formula & symmetry & case & functional & remark & cell volume per atom [Å^3/atom] & lab value \\
\hline
Nb$_{4}$IrRhAl$_{6}$ & P$\bar{3}$m1 & - & PET-OMAD-S (machine-learned potential) & - & 15 & - \\
C$_{6}$H$_{10}$N$_{2}$O$_{4}$ & Ibam & P = 6 GPa & HSE06+D3 & - & 7 & C6H10N2O4 (Ibam) at ambient pressure: volume 8.17 Å³/atom (293 K, diffraction) \\
CoCu$_{7}$ & P2/m & - & PET-OMat-S (machine-learned potential) & - & 12 & - \\
Li$_{4}$SiGeS$_{6}$ & P1 & - & r²SCAN & - & 20 & - \\
HfPd$_{9}$Ga$_{2}$ & P4/mmm & - & LDA & - & 14 & - \\
TaRhCoPt & Pmmm & - & r²SCAN & - & 14 & - \\
Ta$_{3}$MoSe$_{8}$ & Imm2 & uniaxially strained by -0.5% along [100] & r2SCAN+D3(BJ) & - & 22 & - \\
Ru$_{7}$Pt & Fmm2 & uniaxially strained by +1% along [010] & GFN1-xTB (tight binding) & - & 15 & - \\
In2Ga2Bi2AsSb & C2 & - & r²SCAN & - & 32 & - \\
Ga6TeSe2S3 & P3m1 & +1.5% uniaxial strain along [1-100] & rev-vdW-DF2 & - & 24 & - \\
Co$_{4}$Ni & Immm & (100) in-plane biaxial strain of +1.6% & PBEsol & - & 11 & - \\
Gd4PtHg2Ga & Pmmm & -1.5% uniaxial strain along [010] & SevenNet-l3i5 (machine-learned potential) & - & 25 & - \\
Sr$_{2}$GaP$_{2}$O$_{8}$F$_{2}$ & P2$_{1}$/c & (001) in-plane biaxial strain of +0.75% & r²SCAN & - & 13 & - \\
LaLu$_{2}$TaO$_{7}$ & Cmcm & - & PBEsol & - & 13 & - \\
Al2Ga2S5Se & C2 & - & PET-OMat-S+D3(BJ) (machine-learned potential) & - & 18 & - \\
Sr$_{2}$In$_{2}$Bi & Cmmm & - & BLYP & - & 36 & - \\
Hf4Ag3PdCu4 & Pmm2 & - & PBEsol & - & 16 & - \\
Zn2PtO4 & Cmmm & - & SevenNet-0 (machine-learned potential) & - & 12 & - \\
ZnSe & R$\bar{3}$m & - & LDA & - & 24 & ZnSe (F-43m): volume 22.55 Å³/atom (diffraction) \\
TiCu$_{2}$Al & P4/mmm & - & rMS-RPBEl & - & 14 & TiCu2Al (Fm-3m): volume 13.66 Å³/atom (diffraction) \\
Sc$_{4}$GaC$_{2}$Bi & P$\bar{6}$m2 & - & PET-OMat-S (machine-learned potential) & - & 18 & - \\
ScSbTe & P4/nmm & - & r²SCAN & - & 26 & - \\
Ta3W2Nb3 & Imm2 & at 8 GPa & r²SCAN & - & 17 & - \\
YNiAl$_{4}$Si$_{2}$ & R$\bar{3}$m & - & HSE06 & - & 18 & - \\
Sr$_{5}$N$_{2}$Se$_{2}$ & C2/m & P = 4 GPa & r²SCAN & - & 25 & - \\
WPtNi2Al4 & R3m & +2.25% uniaxial strain along [11-20] & EAM (force field) & - & 15 & - \\
TiRhCoCu & F-43m & - & MACE-MPA-0 (machine-learned potential) & - & 13 & - \\
LiH$_{3}$O$_{2}$ & C2/m & (001) in-plane biaxial strain of -1.5% & r2SCAN+D3(BJ) & - & 7 & unstrained LiH3O2 (C2/m): volume 7.59 Å³/atom (diffraction) \\
Fe7Pd9 & I4/mmm & +1% biaxial strain in the (110) plane & MEAM (force field) & not the ground state; doubtful: it relaxed to a cell whose proportions differ from the given one's by over 8% & 14 & - \\
LaAlTeSe & Pm & uniaxially strained by -0.75% along [010] & HSE06 & - & 27 & - \\
C$_{18}$H$_{10}$F$_{2}$N$_{2}$O$_{4}$ & P$\bar{1}$ & P = 3 GPa & r2SCAN+D3(BJ) & - & 9 & C18H10F2N2O4 (P-1) at ambient pressure: volume 10.92 Å³/atom (293 K, diffraction) \\
LaPtSbO$_{6}$ & P312 & - & TM & - & 14 & - \\